{"formula": "AgCu7O4", "sg": "P2/m", "case": "-0.75% biaxial strain in the (010) plane", "xc": "DFT (PBEsol)", "average volume per atom [Å³/atom]": 13.1}
{"formula": "TiNbSi₂ (titanium niobium silicide)", "sg": "Immm", "xc": "optB88-vdW", "DOS within ~0.2 eV of EF [states/eV per atom]": 0.485, "⟨vF⟩ [10⁵ m/s]": 5.250}
{"formula": "MoVSn₂Se₈ (molybdenum vanadium tin selenide)", "sg": "Pm", "case": "+0.8% isotropic strain within the (001) plane", "xc": "rev-vdW-DF2", "distance from V to its farthest first-shell neighbor [Å]": 2.610, "perpendicular strain ε⊥ along the (001) normal [%]": -0.983}
{"formula": "PbSiGe₂", "sg": "P3m1", "case": "[0001] axis strained by -2.25%, remaining dimensions unchanged", "xc": "DFT (PBE)", "DOS within ~0.2 eV of EF [states/eV per atom]": 0.136, "E(ε) − E(0) [meV per atom]": 4.693, "uniaxial stress σ (positive in tension) [GPa]": -2.418}
{"formula": "YScSi₂O₇", "sg": "C2", "xc": "GW (G0W0 from PBEsol)", "theoretical energy gap [eV]": 7.47}
{"formula": "ordered In₀.₅Ga₀.₅S", "case": "sheet, in-plane strain: +1%, biaxial", "xc": "DFT (r2SCAN)", "remark": "without LO-TO splitting", "highest Γ-point phonon frequency [1/cm]": 327}
{"formula": "FeNbTe2Se2", "sg": "P-6m2", "xc": "optB86b-vdW", "DOS within ~0.2 eV of EF [states/eV per atom]": 0.962, "spin polarisation near the Fermi level [%]": -12.34, "maximum spin magnetic moment on a single atom [μB]": 1.709}
{"formula": "ScAlO₃ (scandium aluminum oxide)", "sg": "R32", "case": "under 8 GPa pressure", "xc": "DFT (LDA)", "remark": "doubtful", "hole effective mass (harmonic mean over directions) [m_e]": 1.723}
{"formula": "AgNO₃", "sg": "R3c", "xc": "DFT (PBEsol)", "K0 [GPa]": 29, "experimental value": "AgNO3 (Pbca): bulk modulus = 28.8 GPa"}
{"formula": "LaScSb2O6", "sg": "R3m", "xc": "DFT (PBE)", "average volume per atom [Å³/atom]": 18.4}
{"formula": "CsCl-type RhMg", "xc": "DFT (r2SCAN)", "average volume per atom [Å³/atom]": 14.7, "experimental value": "volume = 14.88 Å³/atom (diffraction)"}
{"formula": "ordered Sc₀.₇₅In₀.₂₅N", "sg": "C2/m", "xc": "PET-OMAD-S+D3(BJ) (machine-learned potential)", "formation energy from the elements [eV per atom]": -1.64}
{"formula": "AgInPBr", "sg": "P2/m", "xc": "DFT (r2SCAN)", "DOS within ~0.4 eV of EF [states/eV per atom]": 0.217}
{"formula": "Ba₂TiSnO₆ (barium titanium tin oxide)", "sg": "Fm3̄m", "case": "-0.8% isotropic strain within the (001) plane", "xc": "DFT (PBE)", "E(ε) − E(0) [meV per atom]": 1.716, "average in-plane stress (tensile positive) [GPa]": -2.495}
{"formula": "Na₂Mn₂Ge₂O₇", "sg": "P3̄1m", "xc": "DFT (r2SCAN)", "net magnetization [μ_B/atom]": 0.00}
{"formula": "ordered Ir₂Ge₀.₅Si₀.₅", "sg": "P6̄m2", "xc": "DFT (PBE)", "DOS within ~0.2 eV of EF [states/eV per atom]": 0.508}
{"formula": "Cs₂In₂Br₃F₃", "sg": "R3m", "case": "+2.4% isotropic strain within the (0001) plane", "xc": "DFT (LDA)", "average volume per atom [Å³/atom]": 26.7}
{"formula": "NbMoRu3Co3", "sg": "Pm", "xc": "SevenNet-l3i5 (machine-learned potential)", "lowest ω_opt(Γ) (< 0 if imaginary) [1/cm]": 65.10}
{"formula": "Zr₃N₂O₃", "sg": "Cmcm", "xc": "DFT (PBEsol)", "average volume per atom [Å³/atom]": 14.1}
{"formula": "Cd2SSe", "sg": "I212121", "xc": "DFT (PBEsol)", "average volume per atom [Å³/atom]": 26.5}
{"formula": "Rh-Ni-Cu compound RhNiCu", "sg": "I4mm", "case": "-1% isotropic strain within the (001) plane", "xc": "DFT (PBE)", "cell length a [Å]": 2.623, "lattice parameter c [Å]": 10.84, "density [g/cm³]": 10.03, "⟨dNN⟩ [Å]": 2.548, "shortest center-to-vertex distance in the Rh coordination polyhedron [Å]": 2.563, "distance from Rh to its farthest first-shell neighbor [Å]": 2.667}
{"formula": "ordered Ga₁.₅Al₀.₅NP", "sg": "Cmm2", "case": "+2.4% isotropic strain within the (001) plane", "xc": "DFT (PBEsol)", "theoretical energy gap [eV]": 0.00}
{"formula": "Pd2GeSi", "sg": "P21", "case": "-1.5% biaxial strain in the (100) plane", "xc": "DFT (PBEsol)", "DOS within ~0.2 eV of EF [states/eV per atom]": 0.315, "average in-plane stress (tensile positive) [GPa]": -1.852}
{"formula": "AuInSi", "sg": "I4mm", "xc": "PET-OMat-S (machine-learned potential)", "remark": "doubtful: it includes the strain energy of another functional's geometry", "formation energy from the elements [eV per atom]": 0.17}